First-principles data

formula	symmetry	system	theory	remark	result	experiment
CsSbS2	R3m	-	PBEsol	-	atomic volume 28.3 Å³ per atom	CsSbS2 (P21/c): volume = 32.64 Å³/atom (diffraction)
Cs2CAs2	C2/m	-	r²SCAN+D3(BJ)	-	atomic volume 39.4 Å³ per atom	-
Pt2NiGa	I4/mmm	-	HSE03	-	net magnetization 0.37 μB/atom	-
Ni2GaSnAl	P2/c	periodic 2/2 multilayer	r²SCAN+rVV10	-	E_form -0.36 eV per atom	-
Ti4Sn2CP	P-6m2	periodic 2/2 multilayer	PBEsol	-	D(E) averaged from about 0.4 eV below to about 0.4 eV above E_F 0.581 states/eV per atom	-
Na2SiO3	Cmc21	-	MACE-MPA-0 (machine-learned potential)	-	E_form -2.49 eV per atom	formation enthalpy = -383.91 kcal/mol (298 K)
Ca2MoSeO8	I-4	1 + 1 superlattice	LDA	doubtful: it includes the strain energy of another functional's geometry	E_form -2.42 eV per atom	-
RuN2	Pnnm	-	PBEsol	-	D(E) averaged from about 0.4 eV below to about 0.4 eV above E_F 0.482 states/eV per atom	-
Cu3FeSe4	P-43m	-	r2SCAN	-	elastic stiffness constant C44 17.32 GPa; largest atomic spin magnetic moment 3.145 μ_B; orbital moment of the most magnetic element 0.059 μ_B; Hill-averaged Poisson ratio 0.282; longitudinal wave velocity of the polycrystalline aggregate 3.239 km/s; shear sound speed (polycrystalline) 1.784 km/s	-
NbNiPd	Pmmn	periodic 2/2 multilayer	r2SCAN	-	mean nearest-neighbour (NN) distance of nickel for a coordination number of 12 2.701 Å	-
BSe	-	ultrathin sheet, parallel-stacked bilayer, Se on top of B	LDA	-	E_vac − E_CBM 3.36 eV	-
LiNaTa2Se6	Amm2	-	r2SCAN	-	atomic volume 34.5 Å³ per atom	-
HfTiCr4	F-43m	1 + 1 superlattice	HISS	-	bulk modulus 233 GPa	-
U2SOTe2	P-4m2	periodic 1/1 multilayer	AM05+U	-	net magnetization 0.67 μB/atom	-
NiPtGe4	P21212	periodic 2/2 multilayer	HISS	-	atomic volume 16.2 Å³ per atom	-
ordered Sn0.5Ge0.5O2	I-4m2	periodic 1/1 multilayer	LDA	-	atomic volume 11.8 Å³ per atom	-